Calculated properties

Compound & Symmetry & System & Theory & Remark & Result & expt. \\
\hline
WMoPt2 & Pmmm & - & GGA-PBEsol & - & density of states within about 0.2 eV of the Fermi energy 0.779 states/eV per atom; average Fermi velocity 3.775 10⁵ m/s; shear modulus (VRH average) 161.8 GPa; Young's modulus (Voigt–Reuss–Hill average) 414.2 GPa; direction-averaged Drude plasma frequency 5.817 eV; bulk resistivity × MFP, directional mean 8.200 10⁻¹⁶ Ω m² & - \\
Zr-V-W compound ZrVW4 & F-43m, No. 216 & - & r2SCAN meta-GGA & - & bulk resistivity at room temperature 19.5 micro-ohm cm & - \\
indium aluminum nitride (In5AlN6) & P3m1, No. 156 & - & PET-OMAD-S (machine-learned potential) & - & V/N 14.7 Å³/atom & - \\
Ag1 K2 O4 Sb1 & I-4, No. 82 & biaxially strained by -1% in the (001) plane & GGA-PBEsol & doubtful & average ε_∞ 3.941; isotropically averaged refractive index n(λ → ∞) 1.985 & - \\
silver indium oxide (Ag2InO4) & I41/a, No. 88 & - & BEEF-vdW & - & density of states within about 0.4 eV of the Fermi energy 0.482 states/eV per atom & - \\
silver zinc indium selenide (AgZn2InSe4) & I-42m, No. 121 & - & r2SCAN+rVV10 & - & conduction-band effective mass 0.10 m_e & - \\
yttrium aluminum nitride (Y2AlN3) & P-3m1, No. 164 & using the Sc2AlN3 cell parameters & DFT-LDA & - & density of states within about 0.2 eV of the Fermi energy 0.021 states/eV per atom & - \\
wolframite-type MgWO4 & - & under +3.38% shear between [100] and [010] & HSE06 hybrid DFT & - & calculated VBM–CBM gap 4.87 eV & unstrained MgWO4 (P2/c): band gap 4.95 eV (77 K, excitation threshold of thermally stimulated luminescence) \\